Calculated properties

DFT (PBEsol) gives Sc2RuNi [No. 123] (remark: doubtful) an average Fermi velocity of 3.862 10⁵ m/s.
DFT (PBEsol) gives Sr2AuAl [No. 160] (remark: doubtful) an average Fermi velocity of 3.427 10⁵ m/s.
DFT (PBEsol) predicts that HfZrRuRh [No. 216] (remark: doubtful) has an average Fermi velocity of 4.008 10⁵ m/s.
r2SCAN meta-GGA predicts that AuAgIn [I4mm] (remark: doubtful) has an average Fermi velocity of 12.50 10⁵ m/s.
rVV10 gives HgBi2 [P-3m1] (remark: doubtful) an average Fermi velocity of 6.598 10⁵ m/s.
HSE06 hybrid DFT gives LaYNiCu [No. 38] (remark: doubtful) an average Fermi velocity of 3.850 10⁵ m/s.
WC gives In3Te [No. 123] an average Fermi velocity of 8.849 10⁵ m/s.
DFT (PBEsol) predicts that Pd2AsTe [No. 187] (remark: doubtful) has an average Fermi velocity of 5.865 10⁵ m/s.
r2SCAN meta-GGA predicts that RhNi [I41/amd] has an average Fermi velocity of 2.678 10⁵ m/s.
r2SCAN+SOC gives YScInAl [No. 216] (remark: doubtful) an average Fermi velocity of 3.346 10⁵ m/s.
r2SCAN+SOC gives Ca2PtAu [No. 123] an average Fermi velocity of 6.504 10⁵ m/s.
r2SCAN meta-GGA gives Sn3Te [No. 123] (remark: doubtful) an average Fermi velocity of 8.549 10⁵ m/s.
TASK gives CrIr [No. 123] an average Fermi velocity of 4.808 10⁵ m/s.
HSE12s gives BaBi3 [No. 221] (remark: doubtful) an average Fermi velocity of 7.808 10⁵ m/s.
DFT-LDA gives ScRu2Bi [No. 225] (remark: doubtful) an average Fermi velocity of 2.428 10⁵ m/s.
MS-PBEl predicts that Au2SnBi [No. 187] (remark: doubtful) has an average Fermi velocity of 7.994 10⁵ m/s.
OFR2 gives ordered Ba0.5Sr0.25Ca0.25 [No. 216] (remark: doubtful) an average Fermi velocity of 1.961 10⁵ m/s.
r2SCAN-L gives CrB-type TaB (remark: doubtful) an average Fermi velocity of 6.029 10⁵ m/s.
r2SCAN meta-GGA predicts that SrCu [R-3m] (remark: doubtful) has an average Fermi velocity of 4.668 10⁵ m/s.
MS1 gives CaC2-type CeC2 an average Fermi velocity of 1.876 10⁵ m/s.
mBEEF predicts that Hf2FeIn [P4/mmm] (remark: doubtful) has an average Fermi velocity of 2.809 10⁵ m/s.
r2SCAN meta-GGA gives CeSn [No. 194] an average Fermi velocity of 0.319 10⁵ m/s.
DFT (PBEsol) gives Zr2MnRh [No. 123] an average Fermi velocity of 3.294 10⁵ m/s, a G_Hill of 63.71 GPa, an E_VRH of 170.8 GPa, a C11 of 303.6 GPa, a C12 of 109.2 GPa and a C13 of 118.8 GPa.
WC gives AgSnBi [No. 107] (remark: doubtful) an average Fermi velocity of 8.027 10⁵ m/s.
DFT (PBEsol) gives Sr2AgGa [No. 123] (remark: doubtful) an average Fermi velocity of 4.181 10⁵ m/s.
r2SCAN meta-GGA predicts that CdSb2 [No. 164] (remark: doubtful) has an average Fermi velocity of 8.134 10⁵ m/s.
MS-B86bl gives L12 AgCu3 [Pm-3m] (remark: doubtful) an average Fermi velocity of 8.504 10⁵ m/s.
HSE03 predicts that ZrPo [P63/mmc] (remark: doubtful) has an average Fermi velocity of 4.294 10⁵ m/s.
DFT (PBEsol) gives MgYPt2 [P4/mmm] (remark: doubtful) an average Fermi velocity of 6.874 10⁵ m/s.
r2SCAN meta-GGA predicts that HfPo [No. 194] (remark: doubtful) has an average Fermi velocity of 3.905 10⁵ m/s.
r2SCAN meta-GGA predicts that Ti3In [Pm-3m] (remark: doubtful) has an average Fermi velocity of 2.045 10⁵ m/s.
In the lab, HoIn3 (Pm-3m) shows an ordered moment of 9 μB (for Ho, ground-state magnetic structure). r2SCAN meta-GGA predicts that HoIn3 [No. 221] has an average Fermi velocity of 2.578 10⁵ m/s, a spin polarisation of the electronic states near the Fermi level of -67.09 % and a highest spin magnetic moment among all atomic sites of 3.907 μ_B.